First-principles data

formula	space group	case	measured	theory	remark	highest optical phonon frequency at Γ [cm⁻¹]
N₂SnZn	R3m	-	-	DFT (PBEsol)	without LO-TO splitting	621
AgAuSn2	P-3m1	-	-	DFT (PBE)	without LO-TO splitting	155
MgO₅Zn₄	C2/m	under biaxial strain of -1.5% in the (001) plane, other dimensions fixed	-	DFT (PBEsol)	without LO-TO splitting	523
Cd₂SeTe	R3m	(0001) in-plane biaxial strain of -1.2%	-	bond-order (force field)	without LO-TO splitting	218
AuInGa4Se8	F-43m	-	-	MACE-MPA-0 (machine-learned potential)	without LO-TO splitting	215
HfO₈V₃	C222	-	-	PET-OMat-S (machine-learned potential)	without LO-TO splitting	767
GeS₂Sn	P4/mmm	-	-	DFT (PBEsol)	without LO-TO splitting	170
InNiBr3	Pnma	-	-	PET-OMat-S (machine-learned potential)	without LO-TO splitting	189
CuO₆ScSi₂	C2/c	-	-	MACE-MPA-0 (machine-learned potential)	without LO-TO splitting	1051
Al₂BN₆Sc₃	Cm	-	-	PET-OMAD-S (machine-learned potential)	without LO-TO splitting	1005
Ge₂O₆TiZr	Fm3̄m	-	-	DFT (PBEsol)	without LO-TO splitting	888
LiSbSeTe	P3m1	-	-	SevenNet-l3i5 (machine-learned potential)	without LO-TO splitting	224
YLuSi2O7	C2	-	-	MACE-MPA-0+D3(BJ) (machine-learned potential)	without LO-TO splitting	1051
Na₂NbO₆Ta	R3	(0001) in-plane biaxial strain of +1.5%	-	PET-OMat-S (machine-learned potential)	without LO-TO splitting	748
cubic BaTiO3	Pm-3m	-	BaTiO3 (tetragonal perovskite, P4mm): highest zone-centre phonon = 520 cm⁻¹ (powder, 300 K, Raman spectroscopy)	DFT (PBE)	without LO-TO splitting	454
O₄SiTi	Cmmm	(010) in-plane biaxial strain of -1.6%	-	PET-OMat-S (machine-learned potential)	without LO-TO splitting	859
Si5C3	P-43m	+3% biaxial strain in the (001) plane, other dimensions held	-	PET-OMat-S (machine-learned potential)	without LO-TO splitting	645
IrRu	P4/mmm	-	-	DFT (PBE)	without LO-TO splitting	167
MoP	P6̄m2	(0001) in-plane biaxial strain of -0.8%	unstrained MoP (P-6m2): highest zone-centre phonon = 409 cm⁻¹ (single crystal, Raman at room temperature)	PET-MAD-S 1.6 (machine-learned potential)	without LO-TO splitting	371
2H-Au	-	(112̄0) in-plane biaxial strain of +1%	-	DFT (PBE)	without LO-TO splitting	128
CsCl-type InPd	-	[001] axis strained uniaxially by -1.5%	-	r2SCAN meta-GGA	without LO-TO splitting	143
MoTe₄W	-	2D sheet	-	PET-OMat-S+D3(BJ) (machine-learned potential)	without LO-TO splitting	287
Al3NP2	P3m1	+1.5% biaxial strain in the (0001) plane	-	DFT (PBE)	without LO-TO splitting	656
HfZr	P6̄m2	under biaxial strain of -4.5% in the (0001) plane, other dimensions fixed	-	PET-OMAD-S (machine-learned potential)	without LO-TO splitting	152